| crystal | symmetry | method | result | experiment |
|---|---|---|---|---|
| triclinic Cs$_{8}$O$_{35}$Si$_{6}$TeTi$_{6}$Zr$_{4}$ | P1 | HSE06 | computed min. direct gap 3.77 eV | - |
| triclinic Ba$_{2}$V$_{2}$O$_{7}$ (barium pyrovanadate) | P-1 | HSE06 | computed min. direct gap 5.28 eV; theoretical density 4.42 g/cm3; formation energy with respect to competing phases -21 meV/atom | band gap = 3.09 eV (powder, UV-visible absorption edge) |
| rhombohedral Au$_{3}$S$_{3}$Sb | R3c | HSE06 | computed min. direct gap 2.32 eV; computed band-gap energy (incl. SOC) 1.91 eV | - |
| triclinic As$_{6}$CaO$_{24}$Th$_{4}$ | P1 | HSE06 | computed min. direct gap 6.12 eV | - |
| orthorhombic SrTeO$_{4}$ (strontium tellurate) | Pbcn | HSE06 | computed min. direct gap 4.43 eV | - |
| rhombohedral As$_{2}$GeO$_{7}$ | R-3c | r²SCAN+rVV10 | computed min. direct gap 3.69 eV | - |
| TlCu2TaS4 | Ama2 | HSE06 | computed min. direct gap 2.78 eV | - |
| orthorhombic GeO (germanium monoxide) | P2$_{1}$2$_{1}$2$_{1}$ | HSE06 | computed min. direct gap 1.68 eV; computed band-gap energy (incl. SOC) 1.67 eV; theoretical density 4.67 g/cm3; formation energy with respect to competing phases 177 meV/atom | - |
| K5NbO5 | C2/c | HSE06 | computed min. direct gap 4.19 eV | - |
| UOF4 | Cmc21 | HSE06+D3 | computed min. direct gap 4.40 eV; computed band-gap energy (incl. SOC) 3.91 eV; theoretical density 5.37 g/cm3; formation energy with respect to competing phases 132 meV/atom | - |
| rhombohedral HfTe$_{6}$Th$_{2}$ | R-3 | HSE06 | computed min. direct gap 1.76 eV; computed band-gap energy (incl. SOC) 1.16 eV | - |
| tetragonal CaSnTe$_{2}$ | P4/mmm | HSE06+D3 | computed min. direct gap 0.37 eV; computed band-gap energy (incl. SOC) 0.10 eV; theoretical density 5.63 g/cm3; formation energy with respect to competing phases 8 meV/atom | - |
| Al2Si4O10(O2) | P-1 | HSE06 | computed min. direct gap 5.73 eV | - |
| orthorhombic Br$_{2}$F$_{2}$Pt | Cmmm | HSE06 | computed min. direct gap 1.86 eV; computed band-gap energy (incl. SOC) 1.49 eV | - |
| rhombohedral BSe (boron monoselenide) | R-3m | HSE06 | computed min. direct gap 3.92 eV; computed band-gap energy (incl. SOC) 2.57 eV | - |
| rhombohedral BiGd$_{15}$O$_{24}$ | R3 | HSE06 | computed min. direct gap 4.50 eV | - |
| SrCaS2 | R-3m | HSE06 | computed min. direct gap 4.09 eV; computed band-gap energy (incl. SOC) 3.35 eV | - |
| orthorhombic O$_{6}$Tl$_{2}$W | Aea2 | HSE06 | computed min. direct gap 1.34 eV | - |
| AlTiAsO6 | P321 | HSE06 | computed min. direct gap 4.22 eV; computed band-gap energy (incl. SOC) 4.05 eV; theoretical density 4.88 g/cm3; formation energy with respect to competing phases 53 meV/atom | - |
| orthorhombic HfLaO$_{6}$Ta | P2$_{1}$2$_{1}$2$_{1}$ | HSE06 | computed min. direct gap 5.66 eV; theoretical density 8.21 g/cm3; formation energy with respect to competing phases 2 meV/atom | - |
| monoclinic CaCrNbO$_{6}$Y | Pc | HSE06 | computed min. direct gap 1.53 eV; computed band-gap energy (incl. SOC) 1.32 eV | - |
| triclinic Hf$_{5}$Mg$_{3}$O$_{13}$ | P1 | HSE06 | computed min. direct gap 6.28 eV | - |
| Be2SeS | P63mc | HSE06 | computed min. direct gap 5.24 eV; formation energy with respect to competing phases 21 meV/atom | - |
| trigonal Ca$_{2}$F$_{6}$Sr | P-3m1 | HSE06 | computed min. direct gap 9.37 eV | - |